WMoSe₄ (P6̄m2), Cl on the Se site (next to 3 Mo), (0001)-oriented, in-plane biaxial strain of -1.6%, 1 of 16 sites doped | GGA-PBE (remark: doubtful: it includes the strain energy of another functional's geometry) | ΔE_sub: 0.75 eV
PtPd₃Ge₄ (Pm), neutral H interstitial, calculated in a cell of 32 atoms | GGA-PBE | density of states within about 0.4 eV of the Fermi energy: 0.305 states/eV per atom
rutile titanium dioxide, (001) facet, film 7.4 angstroms in thickness | HSE | EA: 3.53 eV [measured: TiO2 (rutile, P42/mnm): electron affinity = 4 eV (single crystal, vacuum-reduced n-type, derived using Au work function 4.9 eV, Au Schottky barrier height)]
TaNb₃P₃N (Pm) | revTPSS | density of states within about 0.4 eV of the Fermi energy: 0.244 states/eV per atom
PbCdSeTe (R3m), (112̄0) facet, film 4.4 angstroms in thickness | GGA-PBE | specific surface energy: 0.10 J m⁻²
B₂NP (R3m), (112̄0) facet, film 4.4 angstroms in thickness | LAK (remark: doubtful: it includes the strain energy of another functional's geometry) | specific surface energy: 0.97 J m⁻²
MgInAlO4 (R3m) | GGA-PBEsol | heat of formation: -2.50 eV atom⁻¹
Ga₄Al₂P₃N₃ (C222) | GGA-PBEsol | direction-averaged hole mass mh (harmonic mean): 0.493 m0 | Voigt–Reuss–Hill shear modulus: 68.73 GPa | polycrystalline Young's modulus (Hill): 173.9 GPa | frequency of the highest optical mode at Γ in the computed cell: 601.5 cm⁻¹ | mixing enthalpy with respect to I4̄m2 Ga₂AlN₃ and I4̄m2 Ga₂AlP₃: 166.0 meV per atom | Poisson's ratio from the Hill-averaged bulk and shear moduli: 0.265
NbSe2, sheet, under -0.75% of biaxial strain in its plane | r²SCAN (remark: doubtful) | density of states within about 0.4 eV of the Fermi energy: 0.690 states/eV per atom
Ba₂Sn (Pnma), (010) facet, film 8.3 angstroms in thickness | PBE+D3(BJ) | WF: 2.68 eV
BiCuSeO (P4/nmm), (100) facet, film 5.8 angstroms in thickness | PET-OMat-S (machine-learned potential) | specific surface energy: 0.47 J m⁻²
Bi₂Se₃ (bismuth selenide) (Pnma), (100) facet, film 5.8 angstroms in thickness | GGA-PBE (remark: doubtful: it includes the strain energy of another functional's geometry) | specific surface energy: 0.03 J m⁻²
HfO₂ (hafnium oxide) (P4₂/nmc), (100) facet, film 9.0 angstroms in thickness | LDA (remark: doubtful: it includes the strain energy of another functional's geometry) | specific surface energy: 1.96 J m⁻²
Si5Ge3 (P-43m) | Tersoff (force field) | Voigt–Reuss–Hill shear modulus: 55.52 GPa | polycrystalline Young's modulus (Hill): 137.9 GPa | enthalpy of mixing ΔH_mix with respect to pure Fd3̄m silicon and Fd3̄m germanium: 7.872 meV per atom | Poisson's ratio from the Hill-averaged bulk and shear moduli: 0.242 | hardness (Vickers, empirical estimate): 8.384 GPa | vL (polycrystal): 6.778 km/s
CdZnO₂ (R3m), (112̄0) facet, film 6.9 angstroms in thickness | PBE+D3(BJ) (remark: doubtful: it includes the strain energy of another functional's geometry) | specific surface energy: 0.87 J m⁻²
Tl₃Al₂GaSe₅Te (Cm) | PBE+D3(BJ) | electron effective mass m*: 0.09 m0
wurtzite zinc sulfide (P6₃mc), (101̄0) facet, film 13.1 angstroms in thickness | HSE06@PBE | calculated band-gap energy: 3.48 eV [measured: bulk ZnS (2H, P63mc): band gap = 3.91 eV (2 K, gap at Gamma)]
CoPd (R3̄m) | GGA-PBE | density of states within about 0.2 eV of the Fermi energy: 1.049 states/eV per atom | avg. Fermi velocity vF: 3.708 10⁵ m/s | DOS spin polarization near EF: -73.33 % | maximum atom-resolved spin moment: 1.897 μ_B [measured: CoPd (alloy, Fm-3m): ordered moment = 2 μB (for Co, neutron diffuse scattering)]
Ge₃C (P3m1), (112̄0) facet, film 5.4 angstroms in thickness | GGA-PBEsol | ⟨dNN⟩: 2.046 Å | slab thickness d between the centres of the outermost atoms: 4.866 Å | minimum nearest-neighbour distance: 1.498 Å
PtS₂ (platinum disulfide) (P3̄m1), atomically thin sheet, 2-layer | rev-vdW-DF2 | electron effective mass m*: 0.38 m0
Cd₂P₃I (C2/c), (001) facet, film 7.4 angstroms in thickness | GGA-PBE (remark: doubtful: it includes the strain energy of another functional's geometry) | specific surface energy: 0.56 J m⁻²
alpha-silicon nitride, neutral N vacancy defect (site 2 of 4), nitrogen-rich, 28 atoms/cell | PBE+D3(BJ) (remark: doubtful: it includes the strain energy of another functional's geometry) | ΔEf: 5.79 eV
Ni₃Fe (I4/mmm), (100) facet, film 3.5 angstroms in thickness | LDA | magnetic moment per atom: 1.24 μB per atom
beta-brass (CuZn) (Pm-3m), Li substituting for Zn, 1 in 16 | PET-OMAD-S (machine-learned potential) | ΔE_sub: -0.01 eV